DFT results

* La2Se2HF in P-6m2: LDA incompressibility 90 GPa
* niobium tetratelluride in #124, +0.75% biaxial strain in the (100) plane: r2SCAN mean atomic volume 30.6 Å³/atom; vs measured: unstrained NbTe4 (P4/mcc): volume = 27.67 Å³/atom (diffraction)
* Nb3Ru in #63, +1% biaxial strain in the (001) plane: r2SCAN longest Nb–neighbour distance in the first coordination sphere 2.823 Å, strain perpendicular to the (001) plane -1.006 %
* GdAg2In in #225, +6.75% shear strain between [110] and [001]: HSE06 calculated VBM–CBM gap 0.00 eV
* Cd6S2SeTe3 in #156: Stillinger-Weber (force field) isotropic shear modulus μ (Hill approximation) 25.57 GPa, Young's modulus (Voigt–Reuss–Hill average) 65.21 GPa, C11 81.33 GPa, C12 31.79 GPa, C13 29.50 GPa, C33 91.65 GPa
* Nb15Co in #65, -1.6% uniaxial strain along [010]: PBEsol mean atomic volume 17.0 Å³/atom
* LaSiTe3 in #162: HSE06+D3 crystal density 4.900 g cm⁻³, average nearest-neighbor distance 2.623 Å, a-axis lattice constant 7.571 Å, lattice parameter c 7.506 Å, average of the 6 shortest interatomic distances from the La site 3.251 Å
* La4Co4AlGa in #5: PBEsol crystal density 7.610 g cm⁻³, average nearest-neighbor distance 2.636 Å, a-axis lattice constant 9.434 Å, lattice parameter b 5.595 Å, lattice parameter c 7.592 Å, conventional-cell β 104.7 deg
* CaSn2S3 in P-3m1: HSE06 mean atomic volume 24.4 Å³/atom
* Cs3RbIr2Cl2Br10 in #25: HSE06 highest spin moment of any atom 0.736 μB
* Sr2ZrTiO6 in #225: rigid-ion Morse (force field) mean atomic volume 13.1 Å³/atom
* Y3Li4Ge4 in #71: PET-OMat-S (machine-learned potential) isotropic shear modulus μ (Hill approximation) 47.28 GPa, Young's modulus (Voigt–Reuss–Hill average) 112.5 GPa, Poisson's ratio ν_H in the Hill approximation 0.189, longitudinal sound velocity v_l (polycrystalline) 5.133 km/s, shear sound speed (polycrystalline) 3.178 km/s, θ_D^el 391.9 K
* Ca3LaSe4 in #65: r²SCAN-L (remark: doubtful: it includes the strain energy of another functional's geometry) ΔE_f -2.16 eV per atom
* HP1-silicon(IV) sulfide in #14: r²SCAN+D3(BJ) m_e* 0.56 mₑ
* LuMnOTe2 in #12, on the lattice of LaMnOTe2: PBEsol calculated VBM–CBM gap 0.00 eV
* Na2TiWN4 in I-4: r2SCAN (remark: doubtful) m_e* 0.85 mₑ